First-principles data

compound  symmetry  case  method  calculated smallest direct gap [eV]  measured
3R-CuInO₂ (112̄0)  -  t_film = 8.3 Å  r2SCANh  1.181  -
KF  -  slab model of the (110) surface, thickness ≈ 11 Å, Na substituted for the outermost K  HSE06  6.487  -
rhombohedral ordered InSe₀.₅S₀.₅  R3m, #160  2D sheet, 3L  PBE0@PBE  2.134  -
rhombohedral BiSbI₆  R3, #146  2D sheet, 3L  HSE06@PBE  2.787  -
rhombohedral Ca₂NI (112̄0)  R3̄m, #166  t_film = 7.5 Å  HSE06@PBE  2.302  -
B1 NaCl (001)  -  t_film = 14.0 Å  PBE0@PBE  7.165  bulk NaCl (NaCl structure, Fm-3m): band gap 8.5 eV (approximate value)
GaS  R-3m  sheet, 1 layer  HSE06@PBE  3.575  GaS (3-layer polytype, R-3m): band gap 2.55 eV (film, room-temperature photoluminescence)
trigonal ordered In₀.₅Ga₀.₅Se  P3̄m1, #164  2D sheet, 2L  rev-vdW-DF2  1.065  -
hexagonal HCdOCl (112̄0)  P6₃mc, #186  t_film = 7.3 Å  PBEsol  3.007  -
GaN  -  (10-10) film, about 14 Å thick  PBE  1.754  -
hexagonal Y₂O₃ (0001)  P3̄m1, #164  t_film = 17.4 Å  PBEsol  4.274  bulk Y2O3 (Ia-3): optical gap 5.61 eV (polycrystal, Tauc analysis of the UV absorption edge)
rock-salt RbCl (001)  -  t_film = 13.1 Å  PBE  4.822  bulk RbCl (NaCl structure, Fm-3m): band gap 8.5 eV